| crystal | space group | system | functional | remark | result | experimental value |
|---|---|---|---|---|---|---|
| Cs3BrI2 | P4/mmm | biaxial ε∥ = +0.5%, (001) plane | DFT (LDA) | - | computed smallest valence-to-conduction band gap at the same k-point 3.664 eV | - |
| Zn2AsI | P-6m2 | - | DFT-PBEsol | - | total DOS at the Fermi energy 0.199 states/eV per atom; mean magnitude of the group velocity on the Fermi surface 5.870 10⁵ m/s | - |
| MgZr2N3Br | P4/mmm | using the MgZr2N3I cell parameters | DFT-PBEsol | - | avg. NN distance rNN 2.317 angstrom; mean distance d_avg of the 6 nearest atoms from the Br site 3.154 angstrom | - |
| TiTaO4 | Pmn21 | on the lattice of TiVO4 | SCAN | - | maximum local spin moment 0.338 Bohr magnetons | - |
| TiTaCo8Cu2 | R3m | [0001] axis strained uniaxially by -1% | MACE-MPA-0 (machine-learned potential) | - | volume per atom 12 Å^3/atom | - |
| Al3InN4 | Pm-3m | - | PET-OMAD-S (machine-learned potential) | - | volume per atom 10 Å^3/atom | - |
| MgZn2O3 | P-3m1 | under 6 GPa pressure | DFT-PBE | - | volume per atom 10 Å^3/atom | - |
| SnPbGeSi3N8 | Pm | biaxial ε∥ = +1%, (001) plane | DFT-PBE | doubtful | hole effective mass (harmonic mean over directions) 1.863 m0 | - |
| AlInO3 | R3c | - | DFT-PBEsol | - | hole effective mass (harmonic mean over directions) 2.707 m0 | - |
| ScAlO3 | R3c | - | GW (G₀W₀@PBE) | - | computed band gap Eg 7.2 eV | - |
| ZrMoN2 | R-3m | +0.75% biaxial strain in the (0001) plane | PET-MAD-S 1.6 (machine-learned potential) | - | volume per atom 11 Å^3/atom | - |
| CaCH2O3Cl | C2/m | - | PET-OMat-S+D3(BJ) (machine-learned potential) | - | volume per atom 12 Å^3/atom | volume 11.88 Å³/atom (diffraction) |
| MoTaSTe3 | P3m1 | - | PBE+D3(BJ) | - | volume per atom 23 Å^3/atom | - |
| Pb3ZrTi2O9 | P4mm | [110] axis strained uniaxially by +3% | r2SCAN0 | - | computed band gap Eg 4.1 eV | - |
| Ba2Mn3O5 | C2/m | - | PBE+U | - | magnetic moment 0.0 Bohr magnetons per atom | - |
| GaAlAsSb | Pmm2 | - | DFT-PBE | - | B0 54 GPa | - |